First-principles data

- In1 O4 Sc1 Zn1 in R3m: DFT-LDA calculated bandgap 1.6 eV
- Co1 Cu1 in R-3m, (11-20) surface, slab thickness = 3.7 Å: GGA-PBE net spin moment 0.9 μB per atom
- zinc-blende BP: SevenNet-l3i5 (machine-learned potential) cell volume per atom 12 Å³ per atom; vs measured: volume = 11.77 Å³/atom (diffraction)
- Ge4 Ni7 Pd1 Si4 in Pm, Ge-site Pb (PbGe) (next to 6 Ni and 2 Si), with 25% lead: GGA-PBEsol near-Fermi-level density of states (DOS, window half-width ≈ 0.4 eV) 0.332 states/eV per atom
- NbWS2Se2 in P3m1, neutral S vacancy (next to 3 Nb), 24-atom cell: PBE+D3(BJ) near-Fermi-level density of states (DOS, window half-width ≈ 0.4 eV) 0.304 states/eV per atom
- Sb4Se3Te3 in P-1, neutral Te vacancy (6-fold site), 30-atom cell: PBE+D3(BJ) average outward movement of the atoms coordinating the defect site -0.196 Å, greatest distance moved by any host atom 0.291 Å
- CuAl2-type Ta2Ni in I4/mcm, (101) surface, slab thickness = 9.6 Å: EAM (force field) specific surface energy 2.3 J m⁻²
- CuPt-ordered InAlP2 in R3m: GGA-PBEsol a-axis lattice constant 4.003 Å, unit cell dimension c 19.63 Å
- ordered SnS1.5Se0.5 in Pmc21: PET-OMat-S+D3(BJ) (machine-learned potential) formation energy -0.5 eV/atom
- Al1 As2 B3 P2 in R3m, As-site Ge (GeAs) (3-fold site), 1 out of 8: DFT-LDA calculated energy separation between the highest filled and lowest empty states 0.000 eV
- Al2 In4 P1 Sb5 in P3m1, neutral vacancy on the Al sublattice (VAl) (next to 3 P and 1 Sb), periodic cell with 36 atoms: GGA-PBEsol average outward movement of the atoms coordinating the defect site -0.379 Å, greatest distance moved by any host atom 1.910 Å
- ordered Ga0.5Al0.5N in P4/mmm, (110) surface, slab thickness = 6.2 Å: GGA-PBEsol ionisation energy 4.3 eV
- Hf1 N6 Nb3 Ta2 in Cm: GGA-PBE (remark: doubtful: the cell and its end members may not have kept one structure) HfNb5N6–HfTa5N6 mixing energy (C2/m endmembers as reference) -6.557 meV atom⁻¹
- C40 NbSi2 in P6222, (0001) surface, slab thickness = 6.6 Å: DFT-LDA (remark: doubtful: it includes the strain energy of another functional's geometry) specific surface energy 2.6 J m⁻²
- Pd1 Pt1 Se4 in P21/c, (001) surface, slab thickness = 8.9 Å: PET-OMAD-S (machine-learned potential) specific surface energy 0.6 J m⁻²
- Be3 S1 Se1 Te2 Zn1 in Cm: MACE-MPA-0+D3(BJ) (machine-learned potential) cell volume per atom 20 Å³ per atom